Calculations on BaPtSn (P-6m2) with PBEsol yield a mean atomic volume of 28.7 Å^3/atom.

Calculations on ZrO2 (P42/nmc) (at 20 GPa) with PET-OMAD-S (machine-learned potential) yield a mean atomic volume of 10.1 Å^3/atom. In experiments on ZrO2 (P42/nmc) at ambient pressure, the volume is 11.16 Å³/atom (diffraction).

Calculations on ordered BeMgSe1.5S0.5 (Cm) with PBEsol yield a mean atomic volume of 20.3 Å^3/atom.

With r2SCAN+SOC, we obtain for MoRuCu (I4mm) a mean atomic volume of 13.7 Å^3/atom.

Calculations on BTaO4 (F-43m) with MS0 yield a mean atomic volume of 18.2 Å^3/atom. As measured, BTaO4 (I41/amd) has a volume of 8.82 Å³/atom (diffraction).

Calculations on MgZr2N (R-3m) with PET-OMat-S (machine-learned potential) yield a mean atomic volume of 18.1 Å^3/atom.

With MACE-MPA-0 (machine-learned potential), we obtain for BaBe2As2 (I4/mmm) a mean atomic volume of 20.4 Å^3/atom.

With PET-MAD-S 1.6 (machine-learned potential), we obtain for CuScTe2 (I-42d) a mean atomic volume of 30.3 Å^3/atom.

With WC, we obtain for TlHCl (I4/mmm) a mean atomic volume of 28.1 Å^3/atom.

With HSE06, we obtain for PtS (P4_2/m) (under biaxial strain of -1.5% in the (001) plane) a mean atomic volume of 16.8 Å^3/atom. In the lab, unstrained PtS (P42/mmc) shows a volume of 18.36 Å³/atom (diffraction).

With TM, we obtain for SrAuLiSi2 (I-4m2) a mean atomic volume of 18.9 Å^3/atom.

With r2SCAN+D3(BJ), we obtain for 2H-WSe2 a mean atomic volume of 20.5 Å^3/atom. In experiments on it, the volume is 20.26 Å³/atom (diffraction).

Calculations on Pd7PtIn4 (P-1) with SevenNet-0 (machine-learned potential) yield a mean atomic volume of 17.2 Å^3/atom.

With PBEsol, we obtain for MgZnSi (P-62m) a mean atomic volume of 16.4 Å^3/atom.

Calculations on V2WB6 (R-3m) with PET-OMat-S (machine-learned potential) yield a mean atomic volume of 8.2 Å^3/atom.

With r2SCAN, we obtain for MgCd3Hg2Se2Te4 (P1) a mean atomic volume of 32.7 Å^3/atom.

Calculations on TaRuN2 (Pmm2) with r2SCAN yield a mean atomic volume of 11.1 Å^3/atom.

Calculations on TaRhAl (Imma) with HSE06 yield a mean atomic volume of 15.0 Å^3/atom.

With HSE06, we obtain for Na2PdF6 (P-3m1) a mean atomic volume of 12.7 Å^3/atom.

With PBEsol, we obtain for CaZnGa2Al (I-4m2) (+1.5% biaxial strain in the (001) plane) a mean atomic volume of 19.2 Å^3/atom.

With HSE06, we obtain for NaCuHgSnSe4 (I-4) (under biaxial strain of -1.2% in the (110) plane) a mean atomic volume of 27.4 Å^3/atom.

With r2SCAN, we obtain for chalcopyrite MgSiP2 a mean atomic volume of 20.9 Å^3/atom. In experiments on MgSiP2 (I-42d), the volume is 20.65 Å³/atom (diffraction).

Calculations on HfSn2 (Cmcm) with HISS yield a mean atomic volume of 22.4 Å^3/atom.

Calculations on AlSnSe2 (I4/mcm) with PBEsol yield a mean atomic volume of 25.5 Å^3/atom.